Calculated properties

anticotunnite dilithium oxide ((001) in-plane biaxial strain of +2.4%) was studied in DFT (r2SCAN), where its static dielectric constant equals 17. Experimentally, Li2O (Fm-3m) has a static permittivity of 8.06 (by infrared reflectivity, on a single crystal).
Within r2SCAN+D3(BJ), chalcopyrite magnesium germanium diphosphide (+2.4% strain applied along the [001] axis) is found to have a static dielectric constant of 11.
Within DFT-PBEsol, AsLi6P [P-3m1] (periodic 2/2 multilayer) is found to have a static dielectric constant of 12.
Within DFT (r2SCAN), Cs2CaCl4 [I4/mmm] is found to have a static dielectric constant of 8.
Within r2SCAN+D3(BJ), CdK2S4Sn [C2] is found to have a static dielectric constant of 9.
Within DFT-PBEsol, Ac2Cs2S3Se [Pm] (-0.8% strain applied along the [100] axis) is found to have a static dielectric constant of 12.
AlB4N5 [I-4m2] (-0.75% biaxial strain in the (001) plane) was studied in DFT-PBEsol, where its static dielectric constant equals 9.
Mg4Se3Te [Cm] (+0.5% strain applied along the [010] axis) was studied in DFT-PBEsol, where its static dielectric constant equals 8.
Within DFT-PBEsol, Cl6Rb2S [Fm-3m] is found to have a static dielectric constant of 8.
AgB2LiS4 [I-4] was studied in DFT-PBEsol, where its static dielectric constant equals 9.
Within DFT (r2SCAN), MgZnTe2 [Pmn21] is found to have a static dielectric constant of 9.
Within DFT-PBEsol, CaFH2Rb [P4/mmm] (-0.8% strain applied along the [100] axis) is found to have a static dielectric constant of 12.